DFT results

Rb2Li2CaZnSe4 in No. 21 / r2SCAN meta-GGA / cell volume per atom 27.7 Å³/atom
BaK2HfSe3S in P1 / AM05 (remark: doubtful: it includes the strain energy of another functional's geometry) / formation energy from the elements -1.47 eV atom⁻¹
SrCuNiP2 in No. 119 / r2SCAN meta-GGA / c-axis resistivity scaling figure of merit (ρ_0λ) 17.74 10⁻¹⁶ Ω m²
In4PAsBi2 in P-42m, on the lattice of In4PAsSb2 / DFT (PBEsol) / density of states N(E) averaged over approximately E_F ± 0.2 eV 0.041 states/eV per atom
HgHCl in No. 1 / DFT-LDA / CBM effective mass 0.53 m_0
ScGaWO6 in No. 163, keeping the ScInWO6 lattice / MACE-MPA-0+D3(BJ) (machine-learned potential) (remark: without LO-TO splitting) / highest Γ-point phonon frequency 727 cm-1
YCuPb5 in P4/mmm / DFT-LDA / density of states N(E) averaged over approximately E_F ± 0.2 eV 0.499 states/eV per atom
SiGe in No. 187 / HSE06 hybrid DFT / theoretical smallest direct gap 1.173 eV
YSeI in No. 59, -3% biaxial strain in (001), no Poisson relaxation / rVV10 / strain energy E_s 20.97 meV per atom / mean in-plane stress (negative in compression) -3.366 GPa
GaAlB2N4 in No. 160, biaxially strained by +1% in the (0001) plane / DSH / theoretical bandgap energy 4.90 eV
D019 Fe3Ga in P63/mmc, +1.6% uniaxial strain along [0001] / HSE06 hybrid DFT (remark: doubtful) / cell volume per atom 13.2 Å³/atom [experiment: unstrained Fe3Ga (Pm-3m): volume = 12.67 Å³/atom (diffraction)]
Mn3HgTe4 in No. 1, uniaxial strain ε = +1.5% along [010] / DFT (PBEsol) / cell volume per atom 30.3 Å³/atom
CsK3Cl4 in No. 65 / r2SCAN+D4 / CBM effective mass 0.44 m_0
Ag2SnSeTe2 in No. 36 / GW (G0W0 from r2SCAN) / theoretical bandgap energy 0.37 eV
Ge3Si2 in No. 166 / DFT-LDA / theoretical bandgap energy 0.34 eV [experiment: Si0.4Ge0.6 (alloy, amorphous): optical gap = 1.41 eV (film, hydrogenated alloy)]
RbCsO6 in Cmmm / DFT-LDA (remark: doubtful: it includes the strain energy of another functional's geometry) / formation energy from the elements -0.94 eV atom⁻¹
CaZrO3 (calcium zirconium trioxide) in No. 161 / HSE06+BSE / binding energy of the lowest Q = 0 exciton 0.761 eV / lowest bright exciton energy 5.554 eV / index of refraction n at a wavelength of 589 nm accounting for electron-hole attraction 2.135 [experiment: CaZrO3 (orthorhombic perovskite, Pnma): refractive index = 2.05 (at 589 nm, least principal value)]
RbLaSnBr6 in P312, -1% biaxial strain in the (11-20) plane / optB86b-vdW / theoretical smallest direct gap 3.069 eV
Zn2ScNO2 in No. 36 / HSE06 hybrid DFT / theoretical bandgap energy 3.43 eV
monoclinic copper germanium sulphide in No. 9, biaxially strained by -0.75% in the (001) plane / DFT (PBEsol) / strain energy E_s 1.091 meV per atom / mean in-plane stress (negative in compression) -1.307 GPa
Y2IrSi2 in No. 127 / HSE06 hybrid DFT / cell volume per atom 18.7 Å³/atom
4H(a)-tantalum(IV) selenide, biaxially strained by -3% in the (0001) plane / HISS+SOC / theoretical bandgap energy 0.00 eV [experiment: unstrained TaSe2 (2H, P63/mmc): band gap = 0 eV (a metal, no gap)]
Hf2ZrCuN in No. 123 / r2SCAN meta-GGA / density of states N(E) averaged over approximately E_F ± 0.2 eV 0.417 states/eV per atom / Drude plasma energy ħω_p averaged over directions 4.131 eV / intraband plasma frequency ω_p (E ∥ ab) 4.042 eV / c-axis unscreened plasma energy 4.303 eV / ρ × λ (directional average) 15.22 10⁻¹⁶ Ω m² / resistivity–mean free path product in the basal plane 15.66 10⁻¹⁶ Ω m²
CaScAu2Ga2 in No. 164, pressure: 2 GPa / DFT (PBEsol) (remark: without LO-TO splitting) / highest Γ-point phonon frequency 232 cm-1